First-principles data

tetragonal Ag$_{2}$UO$_{4}$ (space group I4/mmm, #139); r2SCAN+D3(BJ); cell volume per atom: 15 Å3/atom
Na2IrNi (space group R3m); r2SCAN+rVV10; cell volume per atom: 18 Å3/atom
orthorhombic Sc$_{3}$Zr (space group Cmmm, #65); PET-OMat-S (machine-learned potential); cell volume per atom: 24 Å3/atom
InAlS3 (space group R3m), +1.5% biaxial strain in the (0001) plane; rev-vdW-DF2; cell volume per atom: 22 Å3/atom
rhombohedral Zn$_{5}$S$_{2}$Se$_{2}$Te (space group R3m, #160); Stillinger-Weber (force field); cell volume per atom: 23 Å3/atom
tetragonal BaPt$_{2}$Zn$_{2}$ (space group I4/mmm, #139); HSE; cell volume per atom: 21 Å3/atom
V2Co3Ni (space group Cmmm), at 10 GPa; r2SCAN+rVV10; cell volume per atom: 10 Å3/atom
monoclinic Ca$_{2}$SnF$_{8}$ (space group C2/m, #12); DFT-LDA; cell volume per atom: 13 Å3/atom
cubic Cs$_{2}$FeCdC$_{6}$N$_{6}$ (space group Fm-3m, #225), under 8 GPa pressure; PET-MAD-S 1.6 (machine-learned potential); cell volume per atom: 17 Å3/atom
tetragonal ZrIr$_{5}$P (space group P4/mmm, #123); HSE; cell volume per atom: 15 Å3/atom
cubic AgBa$_{2}$ReO$_{6}$ (space group Fm-3m, #225); HSE; cell volume per atom: 15 Å3/atom
tetragonal silver gallium selenide (space group P-4m2, #115), +2.4% [110] uniaxial strain; MS0; cell volume per atom: 25 Å3/atom; vs measured: unstrained AgGaSe2 (I-42d): volume = 24.26 Å³/atom (diffraction)